Compound, Space group, Functional, Remark, Cell volume per atom [Å³ per atom], experiment
Cs3KLi2Sb2, Pm, r2SCAN, -, 41.9, -
anatase TiO2, I41/amd, PBEsol, -, 11.3, volume = 11.36 Å³/atom (diffraction)
Y6RuSb2, P-62m, PBEsol, -, 26.2, -
Ta6OsRu, P4/mmm, r2SCAN, -, 16.9, -
Ba2Cu2S3O, Fmmm, PBEsol, -, 21.4, -
wolframite-type ScTaO4, -, r2SCAN, -, 11.7, -
V6WMn, P4/mmm, PET-OMat-S (machine-learned potential), -, 13.4, -
Fe6Sn, C2/m, PET-OMat-S (machine-learned potential), -, 12.8, -
Ba4SbBr5, C2/m, r2SCAN, -, 40.8, -
CuAgIn4As2Te4, C222, PET-OMat-S+D3(BJ) (machine-learned potential), -, 30.5, -
HfZrTa4Mo2C6, Pm, PBEsol, -, 12.2, -
AsSe2, C2/m, r²SCAN+D3(BJ), -, 25.5, -
La3NdTe4Cl4, I4mm, PBEsol, -, 27.2, -
Sn9Ge3Si8, C2, PET-OMat-S (machine-learned potential), -, 27.6, -
Ag2HgSnS2Se2, P1, PBEsol, -, 25.6, -
Zr2TiCo2Si3, Cmc21, r2SCAN, -, 14.8, -
Li2SOH2, Pmn21, HSE06, -, 11.1, -
MAX-phase Hf2AlC, -, r2SCAN, -, 16.5, -
Sr4SnO6, R-3c, MS2, -, 15.5, -
Mg2Pt5AsP, P4mm, PET-OMat-S (machine-learned potential), -, 16.5, -
LaPtPdIn, P-6m2, PBEsol, -, 21.3, -
Hf2TaZr3GaBi2, Amm2, LDA, -, 20.9, -
BaYbLuNiO5, Imm2, PBEsol, "doubtful: the pseudopotential, basis or grid may have caused an error", 12.8, -
Au5ZnSb, P4/mmm, r2SCAN, -, 19.2, -